Task: estimate the DD-RSH-CAM with spin-orbit coupling result for wurtzite ZnTe in P63mc.
Answer: calculated E_gap 2.51 eV
In experiments on ZnTe (P63mc), the band gap is 2.3 eV (nanostructure, micro-photoluminescence of single nanowires at room temperature).